We ran PBE on a nanosheet of Se<sub>2</sub>V (remark: doubtful) and found that its net magnetic moment is 0.2 μB per atom.
When H<sub>2</sub>Sr in Fm-3m, no. 225 is calculated with HSEsol, the theoretical smallest direct gap is 3.812 eV.
We ran MACE-MPA-0 (machine-learned potential) on ZrNbTi2O8 in C222 (+2.4% biaxial strain in the (010) plane) and found that its volume is 13 Å³ per atom.
We ran PBE on Au<sub>4</sub>Cr in I4/m, no. 87 (+0.5% strain applied along the [100] axis) and found that its density of states within about 0.2 eV of the Fermi level is 0.497 states/eV per atom, its spin polarisation near the Fermi level is 28.21 %, its largest spin moment on one atom is 3.562 μB, its energy relative to the unstrained cell is 0.075 meV/atom and its uniaxial stress, positive in tension is 0.347 GPa. In experiments on unstrained Au4Cr (Au4X structure, I4/m), the ordered moment is 3.2 μB (for Cr, literature magnetic measurement).
When Cd<sub>3</sub>MgS<sub>3</sub>Se in P3m1, no. 156 is calculated with PET-OMat-S (machine-learned potential), the bulk modulus is 51 GPa.
When h-BN in P6<sub>3</sub>/mmc, no. 194 is calculated with HSE06@PBE, the theoretical band gap is 4.8 eV. Experiment gives it a band gap of 6.0 eV (hexagonal (α-BN), approximate).
When CrN<sub>4</sub>Nb<sub>2</sub>Ti in P3m1, no. 156 (P = 2.5 GPa) is calculated with PBEsol, the lattice constant a is 2.883 Å, the lattice constant c is 10.82 Å, the density is 7.282 g/cm³, the mean distance to the nearest neighbour is 2.123 Å and the mean distance from the Nb site to its 6 nearest neighbours is 2.211 Å.
When AgAuLi<sub>2</sub>Sn<sub>2</sub> in P-6m2, no. 187 is calculated with LDA, the density of states within about 0.2 eV of the Fermi level is 0.266 states/eV per atom.